Simulation summary

In the lab, BN (F-43m) shows a volume of 5.91 Å³/atom (diffraction). r2SCAN+rVV10 predicts that hexagonal BN in P-6m2, No. 187 has a V/N of 9 Å^3/atom.